| Formula | Space group | Case | Method | Remark | Highest zone-center phonon [cm-1] | measured |
|---|---|---|---|---|---|---|
| HgSe | Pnma | -1.5% biaxial strain in the (100) plane | rVV10 | without LO-TO splitting | 184 | unstrained HgSe (F-43m): highest zone-centre phonon 133 cm⁻¹ (90 K, Raman scattering) |
| orthorhombic IrAgNiCo | Pmm2, no. 25 | under uniaxial strain of +1% in the [010] direction, other dimensions fixed | r2SCAN meta-GGA | without LO-TO splitting | 234 | - |
| cubic InSn3O | Pm-3m, no. 221 | - | r2SCAN meta-GGA | without LO-TO splitting | 79 | - |
| Hf2Ti2O | P-3m1 | on the lattice of Hf2Zr2O | HISS | without LO-TO splitting | 364 | - |
| Cd4SSe3 | Pm | +1.6% biaxial strain in the (001) plane | PET-OMat-S (machine-learned potential) | without LO-TO splitting | 239 | - |
| trigonal ordered GaSe0.5S0.5 | P3m1, no. 156 | under uniaxial strain of +1.5% in the [1-100] direction, other dimensions fixed | rVV10 | without LO-TO splitting | 314 | unstrained GaSe0.5S0.5 (alloy, layered hexagonal, P63/mmc): highest zone-centre phonon 340 cm⁻¹ (Raman spectroscopy) |
| rhombohedral AlPtMo3Ti3 | R3, no. 146 | - | EAM (force field) | without LO-TO splitting | 376 | - |
| CaAg2Ge2 | I4/mmm | -1% uniaxial strain along [110] | HSE06 hybrid DFT | without LO-TO splitting | 265 | - |
| chalcopyrite CuBSe2 | - | +1.5% axial strain in the [110] direction | DFT (PBEsol) | without LO-TO splitting | 585 | - |
| monoclinic PbHgCu2SSe3 | Cm, no. 8 | cell parameters taken from Cu2HgGeSSe3 | PET-MAD-S 1.6 (machine-learned potential) | without LO-TO splitting | 329 | - |
| cubic La3ZnO | Pm-3m, no. 221 | - | r2SCAN meta-GGA | without LO-TO splitting | 363 | - |
| Sr5SeS3Te | Cm | - | r2SCAN meta-GGA | without LO-TO splitting | 228 | - |
| tetragonal ScCsO2 | P4/nmm, no. 129 | - | r2SCAN meta-GGA | without LO-TO splitting | 767 | - |
| AuMgBi | R-3m | - | PET-OMat-S (machine-learned potential) | without LO-TO splitting | 220 | - |
| hexagonal NbHf3N4 | P-6m2, no. 187 | - | DFT (PBEsol) | without LO-TO splitting | 659 | - |
| monoclinic LuH2S2Cl | P21/m, no. 11 | - | DFT (PBEsol) | without LO-TO splitting | 2539 | - |
| rhombohedral Mo2VTi2 | R-3m, no. 166 | - | r2SCAN meta-GGA | without LO-TO splitting | 264 | - |
| triclinic ordered Na0.75Li0.25HS | P1, no. 1 | cell parameters taken from Na3LiH4Se4 | r2SCAN meta-GGA | without LO-TO splitting | 2658 | - |
| trigonal Ta2Si (ditantalum silicide) | P-3m1, no. 164 | -1% (10-10) biaxial strain | DFT (PBEsol) | without LO-TO splitting | 428 | - |
| rhombohedral Li3Ba2Ge | R-3m, no. 166 | - | r2SCAN meta-GGA | doubtful: it relaxed to a cell whose proportions differ from the given one's by over 8%; without LO-TO splitting | 334 | - |
| orthorhombic InTl2Co4Mn | Pmmm, no. 47 | - | SevenNet-l3i5 (machine-learned potential) | doubtful: it relaxed to a cell whose proportions differ from the given one's by over 8%; without LO-TO splitting | 201 | - |
| K3Sc3Se2STe3 | Cm | +0.8% uniaxial strain along [100] | DFT (PBEsol) | without LO-TO splitting | 269 | - |
| rhombohedral RhLuF6 | R-3, no. 148 | - | DFT (PBEsol) | without LO-TO splitting | 620 | - |
| xenotime-type scandium orthophosphate | - | - | r2SCAN meta-GGA | without LO-TO splitting | 1081 | - |